DFT results

YCo4Si (space group P-6m2) by PBE → magnetic moment 0.66 Bohr magnetons per atom [experimental value: YCo4Si (alloy, P6/mmm): saturation moment per atom = 0.4491 μB (5 K, SQUID saturation magnetisation)]
scandium osmium oxide (Sc2Os2O7) (space group Fd-3m, no. 227) by r2SCAN → magnetic moment 0.36 Bohr magnetons per atom
rubidium magnesium cobalt fluoride (Rb4MgCo3F12) (space group Im-3m, no. 229) by r2SCAN → magnetic moment 0.15 Bohr magnetons per atom
Mn-Pt-Ni compound Mn2PtNi5 (space group Pmmm, no. 47), under uniaxial strain of +2% in the [100] direction, other dimensions fixed by PBEsol → magnetic moment 1.18 Bohr magnetons per atom
bcc Fe, relaxed from Fmmm by TPSS → magnetic moment 2.34 Bohr magnetons per atom [experimental value: saturation moment per atom = 2.22 μB (magnetization)]
γ-Ni, ε_[110] = -0.75%, uniaxial by PBEsol → magnetic moment 0.66 Bohr magnetons per atom [experimental value: unstrained Ni (Fm-3m): saturation moment per atom = 0.6 μB (bulk)]
barium lanthanum iron oxide (BaLaFe2O6) (space group Fm-3m, no. 225) by PBEsol → magnetic moment 0.65 Bohr magnetons per atom
VPbO2Se (space group P4/mmm, no. 123) by LDA → magnetic moment 0.20 Bohr magnetons per atom
vanadium tin sulfide (VSnS4) (space group P3m1, no. 156), (0001) biaxial strain, ε = -2.25% by LDA → magnetic moment 0.16 Bohr magnetons per atom
MnFe3Ni4 (space group P2/m), +1.5% biaxial strain in the (001) plane by PBEsol → magnetic moment 1.54 Bohr magnetons per atom
Mn-Ir-Al compound MnIrAl2 (space group P4/mmm, no. 123), in the unit cell of MnNiAl2 by r2SCAN → magnetic moment 0.44 Bohr magnetons per atom
lanthanum iron aluminum oxide (La3FeAl2O9) (space group P4/mmm, no. 123) by PBEsol (remark: doubtful) → magnetic moment 0.17 Bohr magnetons per atom
Ni-Au compound Ni7Au (space group Fm-3m, no. 225), in the unit cell of CuNi7 by PBEsol → magnetic moment 0.49 Bohr magnetons per atom
Fe-Co-Ni compound Fe3Co2Ni2 (space group Cm, no. 8), (010) biaxial strain, ε = +4.5% by PBEsol → magnetic moment 1.83 Bohr magnetons per atom
CrAs (space group Pnma), -2.4% biaxial strain in the (100) plane, other dimensions held by PBE → magnetic moment 1.16 Bohr magnetons per atom [experimental value: CrAs (zincblende, F-43m): saturation moment per atom = 1.5 μB (film, 300 K, epitaxial on GaAs(001), field in plane, SQUID magnetometry)]
Mn-Co-Pt-Ni compound MnCoPtNi (space group Pmmm, no. 47) by PW91 → magnetic moment 1.06 Bohr magnetons per atom
copper aluminum tin oxide (CuAlSn2O6) (space group Pmm2, no. 25) by r2SCAN → magnetic moment 0.01 Bohr magnetons per atom
titanium vanadium oxide (Ti3VO8) (space group P-4m2, no. 115), ε_[001] = -0.8%, uniaxial by PBE → magnetic moment 0.08 Bohr magnetons per atom
lithium cobalt chloride (Li2CoCl4) (space group Cmmm, no. 65), ε_[010] = +0.5%, uniaxial by PBE → magnetic moment 0.43 Bohr magnetons per atom [experimental value: unstrained Li2CoCl4 (Cmmm): saturation moment per atom = 0.34 μB (powder, in a saturating field, 2.5 K, SQUID magnetisation at 70 kOe)]
Ti-Mn-Sn compound TiMn5Sn2 (space group Amm2, no. 38) by PBE (remark: doubtful) → magnetic moment 1.16 Bohr magnetons per atom
Rh-Co-Ag compound RhCo4Ag (space group P-6, no. 174) by RPBE → magnetic moment 1.34 Bohr magnetons per atom
HgMn3SeSTe2 (space group P3m1, no. 156) by WC → magnetic moment 1.83 Bohr magnetons per atom
barium calcium osmium oxide (Ba2CaOsO6) (space group Fm-3m, no. 225), (111) biaxial strain, ε = +1.5% by revPBE → magnetic moment 0.20 Bohr magnetons per atom
titanium vanadium oxide (TiV3O8) (space group P2/m, no. 10), (001) biaxial strain, ε = +0.5% by PBEsol → magnetic moment 0.25 Bohr magnetons per atom